Simulation summary

Crystal & Symmetry & Case & Method & Remark & Result & observed \\
\hline
CuAuSn & I4/mmm & +3% biaxial strain in the (001) plane & HSE12s & - & density of states N(E) averaged over approximately E_F ± 0.2 eV 0.273 states/eV per atom; average of the two in-plane principal stresses (tension taken as positive) 3.298 GPa & - \\
WHfS4 & Cmm2 & - & r2SCAN+D3(BJ) & - & formation energy per atom -1.18 eV/atom & - \\
cubic MnAg3 & Pm-3m, cubic & in the unit cell of MnPt3 & r²SCAN & - & density of states N(E) averaged over approximately E_F ± 0.2 eV 0.409 states/eV per atom; ⟨v_F⟩ 7.814 10⁵ m/s; spin polarization P close to the Fermi level -37.17 %; shear modulus (VRH average) 48.77 GPa; isotropic Young's modulus in the Voigt–Reuss–Hill (VRH) scheme 135.1 GPa; c11 221.4 GPa & - \\
tetragonal Hg4AgAl3 & P4/mmm, tetragonal & - & HSEsol+SOC & - & atomic volume 19.0 A^3/atom & - \\
monoclinic C4H9P7 & P21/m, monoclinic & - & HSE06+D3(BJ) & - & atomic volume 13.2 A^3/atom & - \\
V5Au7 & C2/m & - & PBEsol & - & density of states N(E) averaged over approximately E_F ± 0.4 eV 1.014 states/eV per atom; spin polarization P close to the Fermi level 15.01 %; highest spin magnetic moment among all atomic sites 1.521 μ_B & - \\
HfZrGe2O8 & C2/m & - & revTPSS & - & harmonic average of the effective mass of holes over crystal directions 1.640 mₑ & - \\
triclinic C4H12F4O2Te2Ge2 & P-1, triclinic & at a pressure of 4.5 GPa & r2SCAN+rVV10 & - & harmonic average of the effective mass of holes over crystal directions 2.444 mₑ & - \\
Zr3NbSe8 & P-6m2 & - & rev-vdW-DF2 & - & density of states N(E) averaged over approximately E_F ± 0.4 eV 0.570 states/eV per atom & - \\
Sc2InSbO6 & R3 & - & TASK & - & m_e* 1.87 mₑ & - \\
Sc2Cu6Ge & C2/m & +3% uniaxial strain along [100] & r²SCAN & - & calculated bandgap 0.00 eV & - \\
monoclinic PtCu & C2/m, monoclinic & - & LDA & - & density of states N(E) averaged over approximately E_F ± 0.2 eV 0.619 states/eV per atom; ⟨v_F⟩ 4.106 10⁵ m/s & - \\
monoclinic Gd4SnPTe2 & P2/m, monoclinic & P2/m ordered phase, 46% dissimilar pairs & r²SCAN & - & density of states N(E) averaged over approximately E_F ± 0.4 eV 0.339 states/eV per atom; spin polarization P close to the Fermi level 7.95 %; highest spin magnetic moment among all atomic sites 7.096 μ_B & - \\
rhombohedral HfNb3O6 & R-3, rhombohedral & - & r²SCAN & - & formation energy per atom -2.97 eV/atom & - \\
rock-salt ZnTe & Fm-3m & - & HSE06 & - & calculated bandgap 0.00 eV & ZnTe (F-43m): band gap = 2.39 eV (2 K) \\
triclinic Mn3As2O8 & P-1, triclinic & - & HSE06 & not the ground state & highest spin magnetic moment among all atomic sites 4.379 μ_B & - \\
Mg3Y3PtAuAl & P-6 & - & LDA & doubtful: it includes the strain energy of another functional's geometry & formation energy per atom -0.67 eV/atom & - \\
orthorhombic ordered PbS0.25Se0.5Te0.25 & Cccm, orthorhombic & - & r²SCAN & - & formation energy per atom -0.61 eV/atom & - \\
rhombohedral Mg7Se5Te2 & R3m, rhombohedral & under uniaxial strain of -1% in the [11-20] direction & PBEsol & - & atomic volume 28.0 A^3/atom & - \\
rhombohedral NiPbBr6 & R-3, rhombohedral & - & EV93 & - & calculated min. direct gap 0.416 eV & - \\
monoclinic Ag2CdSiS3Te & Cm, monoclinic & +0.8% (001) biaxial strain & PBEsol & - & m_e* 0.14 mₑ & - \\
cubic Cr4AgZnS8 & F-43m, cubic & - & HSE06 & - & density of states N(E) averaged over approximately E_F ± 0.4 eV 0.241 states/eV per atom; spin polarization P close to the Fermi level 58.53 %; highest spin magnetic moment among all atomic sites 2.971 μ_B & - \\
tetragonal PbSnSeTe & P4mm, tetragonal & - & WC & - & calculated min. direct gap 0.286 eV & - \\
zinc-blende beryllium telluride & - & -0.8% (111) biaxial strain & r²SCAN & - & atomic volume 22.3 A^3/atom & - \\